Calculated properties

| Compound | Symmetry | Case | Method | Remark | Result | measured |
|---|---|---|---|---|---|---|
| Ba2LaSbO6 | Fm-3m | - | r2SCAN | - | volume 16 Å³/atom | - |
| CdSmPd | P-62m | - | r2SCAN | - | density of states within about 0.2 eV of the Fermi level 1.852 states/eV per atom; spin polarisation near the Fermi level 79.04 %; largest spin moment on one atom 5.651 μB | - |
| Mo4AlCP2 | P-3m1 | - | PBE | - | density of states within about 0.2 eV of the Fermi level 0.795 states/eV per atom | - |
| HfTeO4 | Cmmm | - | MACE-MPA-0+D3(BJ) (machine-learned potential) | - | volume 13 Å³/atom | - |
| ZnSiN2 | R3m | -1.2% biaxial strain in the (0001) plane | PBEsol | - | computed smallest direct gap 0.778 eV | - |
| hexagonal Na3Sb | P63/mmc | at 2 GPa | r2SCAN | - | computed smallest direct gap 1.239 eV | Na3Sb (α, P63/mmc) at ambient pressure: band gap = 1.1 eV |
| Ga3AlB2N6 | Amm2 | at 1 GPa | rev-vdW-DF2 | - | lattice constant a 6.426 Å; lattice constant b 2.895 Å; lattice constant c 15.76 Å; density 3.873 g/cm³; mean distance to the nearest neighbour 1.636 Å; shortest distance from Al to its first shell of neighbours 1.769 Å | - |
| HfSnS4 | - | 2D slab | LDA | doubtful: it includes the strain energy of another functional's geometry | energy of formation -1.0 eV/atom | - |
| Ge2SSe | Pmn21 | - | LDA | - | mean electron mass 0.28 m_e | - |
| AlOCl | - | sheet | PW91 | - | electron affinity 2.0 eV | - |
| ordered Cd0.25Zn0.75Te | Amm2 | +1.6% uniaxial deformation along [001] | PET-MAD-S 1.6 (machine-learned potential) | - | volume 30 Å³/atom | - |
| Ta2MoTiSi4 | Pmm2 | - | LDA | - | density of states within about 0.2 eV of the Fermi level 0.448 states/eV per atom | - |
| AuIn2 | Fm-3m | - | PBEsol | - | elastic constant C44 25.76 GPa; Poisson's ratio (Hill average) 0.360; longitudinal speed of sound in a polycrystal 3.172 km/s; transverse speed of sound in a polycrystal 1.484 km/s; elastic Debye temperature 174.6 K | Debye temperature = 187 K (CaF2 type, calorimetric, extrapolated to 0 K) |
| Sr2TiPbO6 | P4/mmm | - | PBE | doubtful: the gap is so narrow that the bands may be inverted | mean electron mass 0.19 m_e | - |
| KNaNb2O6 (NKN) | R3 | - | r2SCAN | - | density 4.499 g/cm³; mean distance to the nearest neighbour 2.041 Å; lattice constant a 5.626 Å; lattice constant c 13.89 Å; mean distance from the K site to its 6 nearest neighbours 2.747 Å | K0.5Na0.5NbO3 (alloy, monoclinic perovskite): density = 4.54 g/cm³ (ceramic, X-ray density, X-ray diffraction) |
| Ga3Al3As5Sb | Cm | - | PBE+D3(BJ) | - | hole mass (harmonic mean over directions) 0.144 m_e | - |
| WMoSe2Te2 | P3m1 | +2% (0001) biaxial strain | rev-vdW-DF2 | doubtful | energy relative to the unstrained cell 9.838 meV/atom | - |
| ZrTiNbN3 | Imm2 | - | PW91 | - | computed band gap 0.0 eV | - |
| MgO (magnesium monoxide) | Fm-3m | -1.5% (111) biaxial strain | CHGNet 0.3.0 (machine-learned potential) | - | energy relative to the unstrained cell 3.510 meV/atom; mean in-plane stress, positive in tension -4.162 GPa | - |
| HfZr2Nb2O10 | R-3m | -2% (0001) biaxial strain | PBE | doubtful | density of states within about 0.4 eV of the Fermi level 0.505 states/eV per atom | - |
| Cs2AuPBr6 | P4/mmm | - | PET-OMAD-S (machine-learned potential) | - | elastic constant C44 8.77 GPa; Poisson's ratio (Hill average) 0.295; longitudinal speed of sound in a polycrystal 2.911 km/s; transverse speed of sound in a polycrystal 1.571 km/s; elastic Debye temperature 167.0 K | - |
| CoMgCr4O8 | F-43m | - | r2SCAN | not the ground state; doubtful: it includes the strain energy of another functional's geometry | energy of formation -2.4 eV/atom | - |
| beta-salt of tartar | - | +1.5% uniaxial deformation along [010] | r2SCAN | - | volume 16 Å³/atom | unstrained K2CO3 (P21/c): volume = 15.66 Å³/atom (diffraction) |
| CdI2 (cadmium diiodide) | R-3m | - | HSE06@PBE | - | computed smallest direct gap 2.961 eV | CdI2 (P63mc): smallest direct gap = 3.8 eV (at an unstated temperature, by optical reflectivity, on a single crystal) |